{"compound": "hexagonal LuAuSn", "space_group": "No. 186", "method": "r²SCAN", "theoretical Eg [eV]": 0.00}
{"compound": "zincblende aluminum phosphide", "space_group": "No. 216", "method": "PBE", "theoretical Eg [eV]": 1.59, "expt.": "band gap 2.49 eV"}
{"compound": "zinc-blende AlAs", "space_group": "F-43m", "method": "r2SCANh", "theoretical Eg [eV]": 2.28, "expt.": "band gap 2.2 eV (zinc blende, 300 K)"}
{"compound": "orthorhombic ordered Si0.5Ge0.5", "space_group": "No. 51", "system": "(001)-plane biaxial strain: -0.5%", "method": "HSE06", "theoretical Eg [eV]": 0.90, "expt.": "Si0.5Ge0.5 (alloy, amorphous): optical gap 1.43 eV (film, hydrogenated a-Si,Ge:H, about 50 at.% Ge, magnetron sputtered, Tauc plot)"}
{"compound": "delafossite YCuO2", "space_group": "No. 166", "method": "HSE06", "theoretical Eg [eV]": 3.94, "expt.": "YCuO2 (phase not stated): optical gap 3.5 eV"}
{"compound": "magnesium aluminate spinel", "space_group": "No. 227", "system": "(001)-plane biaxial strain: -3%", "method": "PBE0@PBE", "theoretical Eg [eV]": 8.03}
{"compound": "pyrite-type platinum dibismuthide", "space_group": "No. 205", "method": "r²SCAN", "theoretical Eg [eV]": 0.00, "expt.": "band gap 0 eV (β, a metal, no gap)"}
{"compound": "carobbiite (potassium fluoride)", "method": "HSE06@PBE", "theoretical Eg [eV]": 8.44, "expt.": "band gap 10.7 eV (rocksalt)"}
{"compound": "rutile SnO2", "space_group": "P42/mnm", "system": "at 3 GPa", "method": "PBE+SOC", "theoretical Eg [eV]": 1.11, "expt.": "SnO2 (rutile, P42/mnm) at ambient pressure: band gap 3.7 eV"}
{"compound": "tetragonal ZrWN", "space_group": "No. 129", "method": "r²SCAN", "theoretical Eg [eV]": 0.00}
{"compound": "tetragonal SiS2", "space_group": "I-42d", "method": "PBEsol+D3(BJ)", "theoretical Eg [eV]": 2.88}
{"compound": "trigonal ordered Sc0.5In0.5N", "space_group": "No. 156", "system": "(0001)-plane biaxial strain: -3%", "method": "PBEsol", "theoretical Eg [eV]": 1.46}
{"compound": "rock-salt ZrC", "space_group": "Fm-3m", "system": "+2.25% biaxial strain in the (001) plane, other dimensions held", "method": "PBEsol", "theoretical Eg [eV]": 0.00}
{"compound": "tetragonal AlBAs2", "space_group": "No. 115", "system": "ε = +1% along [100], all other strain components zero", "method": "PBE+D3(BJ)", "theoretical Eg [eV]": 0.56}
{"compound": "rock-salt LaP", "space_group": "Fm-3m", "system": "-1.5% uniaxial strain along [001]", "method": "PBE", "theoretical Eg [eV]": 0.00}
{"compound": "antiperovskite Sr3NSb", "space_group": "Pm-3m", "system": "at 2 GPa", "method": "WC", "remark": "doubtful: the gap is so narrow that the bands may be crossed or inverted", "theoretical Eg [eV]": 0.11, "expt.": "Sr3NSb (Pm-3m) at ambient pressure: band gap 1.15 eV (powder, diffuse reflectance)"}
{"compound": "RuRh", "space_group": "P-3m1", "method": "LDA", "theoretical Eg [eV]": 0.00}
{"compound": "zincblende boron phosphide", "space_group": "No. 216", "method": "HSE06@PBE", "theoretical Eg [eV]": 1.96, "expt.": "band gap 2.0 eV (298 K)"}
{"compound": "hexagonal Mo3Ir", "space_group": "No. 187", "method": "PBE", "theoretical Eg [eV]": 0.00, "expt.": "Mo3Ir (Pm-3n): band gap 0 eV (a metal, no gap)"}
{"compound": "rhombohedral BeZnSeTe", "space_group": "No. 160", "system": "+3% axial strain in the [0001] direction", "method": "HSE06@PBE", "theoretical Eg [eV]": 2.21}
{"compound": "Ga3NP2", "space_group": "P3m1", "method": "PBEsol", "theoretical Eg [eV]": 0.00}
{"compound": "Al3Ag", "space_group": "P4/mmm", "method": "PBE", "theoretical Eg [eV]": 0.00}
{"compound": "2H-silicon carbide", "system": "+1.6% biaxial (11-20) strain at constant perpendicular cell length", "method": "PBE0", "theoretical Eg [eV]": 3.84, "expt.": "unstrained SiC (2H, P63mc): band gap 3.2 eV"}
{"compound": "trigonal ordered Ga0.5Al0.5As", "space_group": "No. 156", "method": "PBEsol", "theoretical Eg [eV]": 0.69}
{"compound": "B2AsSb", "space_group": "P-4m2", "system": "+1.2% biaxial strain in the (001) plane", "method": "PBE+D4", "theoretical Eg [eV]": 0.73}
{"compound": "rhombohedral AlBNAs", "space_group": "No. 160", "system": "-3% axial strain in the [0001] direction", "method": "HSE06", "theoretical Eg [eV]": 1.21}
{"compound": "orthorhombic LuNiC2", "space_group": "No. 38", "system": "cell parameters taken from LaNiC2", "method": "optB88-vdW", "theoretical Eg [eV]": 0.00}
{"compound": "MAX-phase Ti2AlN", "system": "(0001)-plane biaxial strain: -2.4%", "method": "PBE", "theoretical Eg [eV]": 0.00, "expt.": "unstrained Ti2AlN (MAX phase, P63/mmc): band gap 0 eV (a metal, no gap)"}
{"compound": "cubic lithium fluoride (LiF)", "space_group": "No. 225", "system": "+1.5% axial strain in the [001] direction", "method": "PBEsol", "theoretical Eg [eV]": 8.95, "expt.": "unstrained LiF (Fm-3m): band gap 13.7 eV (single crystal, direct)"}
{"compound": "rocksalt potassium chloride", "system": "P = 8 GPa", "method": "GW (G₀W₀@PBE)", "theoretical Eg [eV]": 8.87, "expt.": "KCl (Fm-3m) at ambient pressure: band gap 8.4 eV (direct)"}
{"compound": "cubic lithium sulfide", "method": "HSE06", "theoretical Eg [eV]": 4.36}
{"compound": "tetragonal YBi2O4F", "space_group": "No. 123", "method": "PBEsol", "theoretical Eg [eV]": 1.12}